Computed values

Fe9PtPdNi [Amm2]; PBEsol; density of states within about 0.4 eV of the Fermi energy 1.268 states/eV per atom; spin polarisation in the vicinity of the Fermi level -28.03 %; maximum atom-resolved spin moment 2.662 μ_B
intermetallic Pd3In7 [Im-3m], Sb(Pd) defect, 1 out of 12; r²SCAN+D3(BJ)-ATM+SOC; density of states within about 0.4 eV of the Fermi energy 0.277 states/eV per atom
intermetallic MgYIr4 [F-43m], Pt(Ir) defect, 3.12% Pt-doped; PBEsol; density of states within about 0.4 eV of the Fermi energy 0.809 states/eV per atom
plutonium bismuth antimonide (Pu4BiSb3) [Pm-3m]; HSE06; density of states within about 0.4 eV of the Fermi energy 0.475 states/eV per atom; spin polarisation in the vicinity of the Fermi level 81.07 %; maximum atom-resolved spin moment 5.094 μ_B
rubidium palladium fluoride (Rb2PdF5) [P4/mmm]; LAK; density of states within about 0.4 eV of the Fermi energy 0.071 states/eV per atom
titanium tantalum aluminum carbide (Ti3Ta2Al2C3) [R3m], neutral V(Ti) defect (site 2 of 3), 40-atom supercell; SOGGA; density of states within about 0.4 eV of the Fermi energy 0.371 states/eV per atom
intermetallic Rh4Co5 [I4/mmm]; MS1; density of states within about 0.4 eV of the Fermi energy 1.017 states/eV per atom; spin polarisation in the vicinity of the Fermi level -17.18 %; maximum atom-resolved spin moment 1.985 μ_B
scandium tungsten silicide (Sc7WSi16) [P-1], near pair; r2SCAN; density of states within about 0.4 eV of the Fermi energy 0.300 states/eV per atom; E(pair) − E(isolated defects) -0.068 eV
intermetallic NbRh [P4/mmm], Pt(Rh) defect, 1 out of 16; PBEsol; density of states within about 0.4 eV of the Fermi energy 0.843 states/eV per atom
full-Heusler Co2FeSi; MVS; density of states within about 0.4 eV of the Fermi energy 0.347 states/eV per atom; spin polarisation in the vicinity of the Fermi level -17.57 %; maximum atom-resolved spin moment 3.092 μ_B [experiment: ordered moment 2.6 μB (L2_1 full Heusler, for Fe, 300 K, XMCD at L2)]
intermetallic Pt2Sn3 [P63/mmc], Cu(Pt) defect, 8.33% Cu-doped; r2SCAN; density of states within about 0.4 eV of the Fermi energy 0.291 states/eV per atom
dhcp FeH [P63/mmc], Co substituting for Fe (site 1 of 2), 25% Co; HSE06; density of states within about 0.4 eV of the Fermi energy 0.170 states/eV per atom; spin polarisation in the vicinity of the Fermi level -54.74 %; net magnetic moment of the simulation cell (spin only) 10.58 μ_B; maximum atom-resolved spin moment 2.936 μ_B
CaPd4In2 [P42/mnm]; r2SCAN; density of states within about 0.4 eV of the Fermi energy 0.441 states/eV per atom
intermetallic Nb2Ir9Rh [P4/mmm], Au(Ir) defect (site 2 of 4), 2.78% Au-doped; PBEsol; density of states within about 0.4 eV of the Fermi energy 0.798 states/eV per atom
cobalt nickel sulfide (CoNi5S8) [I-4m2]; LDA; density of states within about 0.4 eV of the Fermi energy 0.610 states/eV per atom
molybdenum titanium telluride (MoTiTe4) [P-6m2]; LDA; density of states within about 0.4 eV of the Fermi energy 0.435 states/eV per atom
yttrium gold silicide (YAuSi) [P63mc]; r2SCAN; density of states within about 0.4 eV of the Fermi energy 0.386 states/eV per atom
perovskite FeO3Sr; SCAN+rVV10; density of states within about 0.4 eV of the Fermi energy 0.176 states/eV per atom; spin polarisation in the vicinity of the Fermi level 3.72 %; maximum atom-resolved spin moment 3.312 μ_B [experiment: ordered moment 2.7 μB (cubic perovskite, for Fe, 77 K, stoichiometric, helical order)]
intermetallic Ca3CoIn3Sn2 [P-62m], Mg(Sn) defect, 1 out of 6; HSE06; density of states within about 0.4 eV of the Fermi energy 0.332 states/eV per atom
tantalum sulfide (TaS2) [R-3m]; BEEF-vdW; density of states within about 0.4 eV of the Fermi energy 0.455 states/eV per atom
Ba3Ga2Si2 [C2/m], Ge substituting for Si, 1 in 10; HISS; density of states within about 0.4 eV of the Fermi energy 0.293 states/eV per atom
Pt5SSe8Te [P3m1]; optB88-vdW; density of states within about 0.4 eV of the Fermi energy 0.290 states/eV per atom
intermetallic Mg14MnBi [P-6m2], neutral Mn(Mg) defect (next to 12 Mg), 32-atom supercell; PBEsol; density of states within about 0.4 eV of the Fermi energy 0.509 states/eV per atom; spin polarisation in the vicinity of the Fermi level -23.71 %; net magnetic moment of the simulation cell (spin only) 10.02 μ_B; maximum atom-resolved spin moment 3.811 μ_B
Sb3Se2 [C2/m]; r2SCAN; density of states within about 0.4 eV of the Fermi energy 0.360 states/eV per atom